Computed values

With r2SCAN, we obtain for marcasite-type RuAs$_{2}$ a Pugh's ratio B/G of 1.37, a v$_{l}$ of 6.26 km/s, a transverse elastic wave velocity v$_{t}$ of 3.81 km/s, an average acoustic velocity of 4.21 km/s, a Debye temperature T$_{D}$ of 488 K and a glass limit of κ$_{lat}$ of 1.2 W/mK.
With r2SCAN, we obtain for BaFeAsO (space group P4/nmm) a n(Ba 5p) per atom summed over filled states of 5.8, a normalized first moment of the occupied Ba 5p projected density of states about E$_{F}$ of -10.67 eV, a n(Fe 3d) per atom summed over filled states of 6.6, a normalized first moment of the occupied Fe 3d projected density of states about E$_{F}$ of -3.27 eV, a n(As 4s) per atom summed over filled states of 1.8 and a normalized first moment of the occupied As 4s projected density of states about E$_{F}$ of -11.14 eV.
Calculations on Y$_{2}$Sc$_{3}$Sb$_{2}$ (space group C2/m, no. 12) with r2SCAN+rVV10 yield a shear modulus μ of 42.7 GPa, a Young's modulus (Y) of 106 GPa, a Poisson's ratio σ of 0.25, a density of 5.07 g/cm3, a B of 69.2 GPa and a universal anisotropy index A^U of 0.53.
Calculations on TiRhPtCu (space group F$\bar{4}$3m, no. 216) with r2SCAN yield a reflectance dip wavelength of 630 nm and a reflectance at the dip minimum of 46 %.
With r2SCAN, we obtain for Ra$_{4}$GdIr$_{3}$O$_{12}$ (space group R$\bar{3}$m, no. 166) an EFG V$_{zz}$ (Gd) of 2.07 ×10²¹ V/m², a η$_{Q}$(Gd) of 0.01, a modulus of the gadolinium nuclear quadrupole coupling e²Qq/h of 63.4 MHz and a highest nuclear quadrupole resonance frequency of gadolinium of 31.7 MHz.
Calculations on SrPd2Ag3 (space group P6/mmm) with r2SCAN yield a reflectance dip wavelength of 420 nm and a reflectance at the dip minimum of 38 %.
With r2SCAN, we obtain for Hf2NbRh (space group P4/mmm) a B$_{0}$ of 156 GPa.
With r2SCAN, we obtain for fcc Pr (space group Fm$\bar{3}$m, no. 225) a mean atomic volume of 37 Å³ per atom. Measurements on it find a volume of 34.37 Å³/atom (diffraction).
With r2SCAN, we obtain for Pt$_{9}$Al$_{2}$Sn (space group P4/mmm, no. 123) (remark: metallic, and in good metals electrons carry most of the heat) a Pugh's ratio B/G of 2.69, a v$_{l}$ of 4.50 km/s, a transverse elastic wave velocity v$_{t}$ of 2.24 km/s, an average acoustic velocity of 2.52 km/s, a Debye temperature T$_{D}$ of 302 K and a glass limit of κ$_{lat}$ of 0.81 W/mK.
With r2SCAN, we obtain for TlCu$_{2}$S$_{2}$ (space group I4/mmm, no. 139) a B$_{0}$ of 47 GPa.
With r2SCAN, we obtain for Ag$_{5}$In$_{3}$ (space group Cmmm, no. 65) a 400–700 nm absorption cross section per volume of a sphere in water in the small-particle limit of 12 μm²/μm³ and a 700–1350 nm absorption cross section per volume of a sphere in water in the small-particle limit of 1.7 μm²/μm³.
With r2SCAN shifted to the HSE06 gap, we obtain for Ca$_{2}$FeN$_{2}$ (space group Pnma, no. 62) a theoretical excess of the optical onset over the energy gap of 0.22 eV, a photon energy at which the direct absorption coefficient reaches 10 μm⁻¹ of 2.28 eV, an α$_{direct}$ at λ = 589 nm of 5.5 per μm and an ideal solar conversion efficiency of a 0.5 micron thick PV cell without phonon-assisted absorption of 21.8 %.